Simulation summary

Crystal & Space group & System & Functional & Remark & Result & expt. \\
\hline
Ag4AlGa3Se8 & P1 & - & DFT-LDA & doubtful: it includes the strain energy of another functional's geometry & alloy formation enthalpy from the Pna21 parent compounds AgAlSe2 and AgGaSe2 0.693 meV per atom & - \\
V5Ti & C2/m & point defect Hf_Ti, 1 in 4 & r2SCAN+D3(BJ)-ATM & - & energy of substitution 0.47 eV & - \\
W2NbTaS8 & P3m1 & neutral point defect V_W (site 2 of 2), 36-atom cell, from the pure elements & HSE & doubtful: it includes the strain energy of another functional's geometry & defect formation energy 6.13 eV & - \\
Au3AgZn4 & R-3m & (11-20) surface, 6.6 Å film & GGA-PBEsol & - & workfunction 4.74 eV & - \\
Pd3Ba2As3 & Immm & neutral point defect V_Ba (next to 6 As and 8 Pd), 32-atom cell & GAM & - & average DOS within approximately ±0.4 eV of the Fermi level 0.452 states/eV per atom & - \\
SnCoMg & P4/nmm & - & r²SCAN & - & total magnetic moment per atom 0.22 μB per atom & - \\
Heusler AlCu2Ti(110) surface & - & 8.4 Å film & HISS & - & theoretical band-gap energy 0.00 eV & - \\
Rb4Au2O & C2/m & - & SevenNet-l3i5 (machine-learned potential) & - & K0 12 GPa & - \\
CuKFCl2 & I4/mcm & point defect Br_Cl, 1 in 12 & HSEsol & - & average DOS within approximately ±0.4 eV of the Fermi level 0.149 states/eV per atom & - \\
14H-lead diiodide & - & nanosheet, 1 layer & rVV10 & - & VBM depth below vacuum 6.46 eV & - \\
AlYGeO5 & Pbam & point defect Si_Al, 1 in 4 & r2SCAN-L & - & net spin magnetization integrated over the cell 0.944 μB; max. atomic spin moment ms 0.144 μB & - \\
Ta4Nb5 & P-3m1 & (10-10) surface, 16.1 Å film & PET-OMat-S (machine-learned potential) & - & specific surface energy 2.25 J/m^2 & - \\
PdBaP & P2_13 & neutral point defect P_i, 24-atom cell & HSE & - & average DOS within approximately ±0.4 eV of the Fermi level 0.328 states/eV per atom & - \\
Al2Zn9Sc3 & C2/m & - & vdW-DF2 & - & average DOS within approximately ±0.4 eV of the Fermi level 0.478 states/eV per atom & - \\
Cu3FeZr4(110) surface & P4/mmm & 11.3 Å film & GGA-PBEsol & - & mean nearest-neighbour (NN) spacing 2.659 angstrom; film thickness measured between the outermost atomic centers 9.112 angstrom; minimum distance between any two atoms 2.497 angstrom & - \\
Pb3S2I2 & - & film, in (110) orientation,, about 12 Å thick (on the ordered crystal's own axes), with Sn for the outermost Pb & r²SCAN & - & VBM depth below vacuum 5.79 eV & - \\
alpha2-trititanium aluminide(10-10) surface & - & 14.8 Å film & r²SCAN & - & mean nearest-neighbour (NN) spacing 2.775 angstrom; film thickness measured between the outermost atomic centers 13.06 angstrom; minimum distance between any two atoms 2.716 angstrom & - \\
NiTi4Zr3Si8 & Pm & neutral point defect V_Ti (7-fold site), 32-atom cell & GGA-PBEsol & - & average DOS within approximately ±0.4 eV of the Fermi level 0.533 states/eV per atom & - \\
Fe2EuP2 & I4/mmm & - & HSEsol & - & theoretical band-gap energy 0.00 eV & band gap 0 eV (metallic, no gap) \\
AlZn2Ti5(100) surface & I4/mmm & 4.0 Å film & r²SCAN & - & specific surface energy 1.81 J/m^2 & - \\
Ni3Ti-type Pt3Ti(0001) surface & - & 11.2 Å film & r2SCAN+D3(BJ)-ATM+SOC & - & specific surface energy 2.23 J/m^2 & - \\
TiZr3Se2Te6 & P2/m & - & HSE06+D3(BJ) & - & average DOS within approximately ±0.4 eV of the Fermi level 0.182 states/eV per atom & - \\
Cd4MgO5 & I4/m & - & HSE & - & theoretical minimum direct band gap 2.610 eV & - \\
BiAgBa(11-20) surface & P-6m2 & 7.3 Å film & r²SCAN & - & specific surface energy 0.65 J/m^2 & - \\
W2NbTiN4 & Amm2 & point defect O_N (next to 2 Nb, 1 Ti and 3 W), 1 in 12 & GGA-PBEsol & - & average DOS within approximately ±0.4 eV of the Fermi level 0.350 states/eV per atom & - \\
Ta4Ti3SiC4 & P3m1 & neutral point defect Si_C (site 2 of 4), 48-atom cell, from the pure elements & optPBE-vdW & doubtful: it includes the strain energy of another functional's geometry & defect formation energy 4.26 eV & - \\
W3MnB8 & Pm & - & r2SCAN-L & - & average DOS within approximately ±0.4 eV of the Fermi level 0.333 states/eV per atom; spin polarisation in the vicinity of the Fermi level 3.54 %; max. atomic spin moment ms 2.467 μB & - \\
AuLa2Ge & P4/mmm & - & BEEF-vdW & doubtful: it includes the strain energy of another functional's geometry & heat of formation -0.76 eV atom⁻¹ & - \\
CsRbH2Cl4 & I422 & - & HSE & - & lattice parameter a 7.313 angstrom; lattice parameter c 8.806 angstrom; mass per unit volume 2.554 g/cm3; mean nearest-neighbour (NN) spacing 2.052 angstrom; minimum distance between any two atoms 1.553 angstrom & - \\
SrTe2 & I4/mcm & (100) surface, 13.8 Å film & r²SCAN & - & VBM depth below vacuum 4.84 eV & - \\
Sn2AgGeAs4 & I-42m & neutral point defect Ge_Sn, 32-atom cell, from the pure elements & HSE & doubtful: it includes the strain energy of another functional's geometry & defect formation energy 0.18 eV & - \\
G-phase Al16Ni7Ti6 & - & point defect Fe_Ni (site 1 of 2), 1 in 7 & r2SCAN+rVV10 & - & energy of substitution 1.05 eV & - \\